{"compound": "Tl2HgBe2F8", "space_group": "R-3m", "method": "r2SCAN + SOC", "r2SCAN gap with SOC [eV]": 3.11}
{"compound": "RbLiMgBr4", "space_group": "P21/m, No. 11", "method": "r2SCAN + SOC", "r2SCAN gap with SOC [eV]": 4.60}
{"compound": "γ-Zr(H2PO4)(PO4)·2H2O", "method": "r2SCAN + SOC", "r2SCAN gap with SOC [eV]": 5.30}
{"compound": "SrZn3Ti4O12", "space_group": "Im-3", "method": "r2SCAN + SOC", "r2SCAN gap with SOC [eV]": 2.35}
{"compound": "C12H10O2S2", "space_group": "P21/c", "method": "r2SCAN + SOC", "r2SCAN gap with SOC [eV]": 3.07}
{"compound": "Ca5Sn2N6", "space_group": "C2/m, No. 12", "method": "r2SCAN + SOC", "r2SCAN gap with SOC [eV]": 1.75}
{"compound": "CsLaZnTe3", "space_group": "Cmcm", "method": "r2SCAN + SOC", "r2SCAN gap with SOC [eV]": 1.77, "lab value": "band gap = 2.12 eV (orthorhombic, approximate)"}
{"compound": "Ba7B4Se13", "space_group": "C2/c, No. 15", "method": "r2SCAN + SOC", "r2SCAN gap with SOC [eV]": 2.30}
{"compound": "Ag2PbZrF8", "space_group": "Pmmm", "method": "r2SCAN + SOC", "r2SCAN gap with SOC [eV]": 3.14}
{"compound": "InAlN2", "space_group": "I-42d, No. 122", "method": "r2SCAN + SOC", "r2SCAN gap with SOC [eV]": 1.81, "lab value": "Al0.5In0.5N (alloy, wurtzite, P63mc): optical gap = 2.56 eV (film, sputtered on sapphire, degenerate n-type 10^20-10^21 cm-3, Burstein-Moss shifted)"}
{"compound": "C16H14Cl2Mo2N6O5", "space_group": "P-1, No. 2", "method": "r2SCAN + SOC", "r2SCAN gap with SOC [eV]": 2.25}
{"compound": "C10H15NO3", "space_group": "P21, No. 4", "method": "r2SCAN + SOC", "r2SCAN gap with SOC [eV]": 5.10}
{"compound": "CaBeSbH", "space_group": "P3m1, No. 156", "method": "r2SCAN + SOC", "r2SCAN gap with SOC [eV]": 1.42}
{"compound": "Na2NiRh2S6", "space_group": "C2/m, No. 12", "method": "r2SCAN + SOC", "r2SCAN gap with SOC [eV]": 0.71}
{"compound": "Na2GeAs2", "space_group": "Ibam", "method": "r2SCAN + SOC", "r2SCAN gap with SOC [eV]": 0.60}
{"compound": "SrBiO3", "space_group": "P21/c", "method": "r2SCAN + SOC", "r2SCAN gap with SOC [eV]": 0.62}
{"compound": "O-form diphosphorus pentoxide", "method": "r2SCAN + SOC", "r2SCAN gap with SOC [eV]": 6.42, "lab value": "P2O5 (amorphous): optical gap = 8.6 eV (UV absorption edge)"}
{"compound": "SrIn2As2O7", "space_group": "R32, No. 155", "method": "r2SCAN + SOC", "r2SCAN gap with SOC [eV]": 3.38}
{"compound": "AgNpTiO6", "space_group": "P-31c", "method": "r2SCAN + SOC", "r2SCAN gap with SOC [eV]": 0.38}
{"compound": "C2H8AsNO3", "space_group": "P21, No. 4", "method": "r2SCAN + SOC", "r2SCAN gap with SOC [eV]": 4.47}
{"compound": "ZnGeAsP", "space_group": "Cc, No. 9", "method": "r2SCAN + SOC", "r2SCAN gap with SOC [eV]": 1.12}
{"compound": "Sr4N2HBr", "space_group": "R-3m, No. 166", "method": "r2SCAN + SOC", "r2SCAN gap with SOC [eV]": 2.26}
{"compound": "Tl3YCl6", "space_group": "C2, No. 5", "method": "r2SCAN + SOC", "r2SCAN gap with SOC [eV]": 3.81}
{"compound": "La2PH3", "space_group": "P-3m1, No. 164", "method": "r2SCAN + SOC", "r2SCAN gap with SOC [eV]": 1.31}
{"compound": "Ca10(AsO4)6Se", "space_group": "P-3", "method": "r2SCAN + SOC", "r2SCAN gap with SOC [eV]": 3.34}
{"compound": "Bi2(SeO4)(TeO3)2", "space_group": "C2/c, No. 15", "method": "r2SCAN + SOC", "r2SCAN gap with SOC [eV]": 3.67}
{"compound": "SrMgF4 (strontium magnesium fluoride)", "space_group": "Cmcm, No. 63", "method": "r2SCAN + SOC", "r2SCAN gap with SOC [eV]": 7.36}
{"compound": "ReCO4N3H6", "space_group": "P-1, No. 2", "method": "r2SCAN + SOC", "r2SCAN gap with SOC [eV]": 3.98}
{"compound": "LiZn2GaSe4", "space_group": "I-42m, No. 121", "method": "r2SCAN + SOC", "r2SCAN gap with SOC [eV]": 2.13}
{"compound": "BiSb3Te6", "space_group": "R3m, No. 160", "method": "r2SCAN + SOC", "r2SCAN gap with SOC [eV]": 0.08, "lab value": "BiSb3Te6 (alloy, R-3m): band gap = 0.17 eV (FTIR absorption edge)"}
{"compound": "C10H10Br2CdN2", "space_group": "Pnnm", "method": "r2SCAN + SOC", "r2SCAN gap with SOC [eV]": 3.13}
{"compound": "RbGeF5", "space_group": "P4/mmm", "method": "r2SCAN + SOC", "r2SCAN gap with SOC [eV]": 6.19}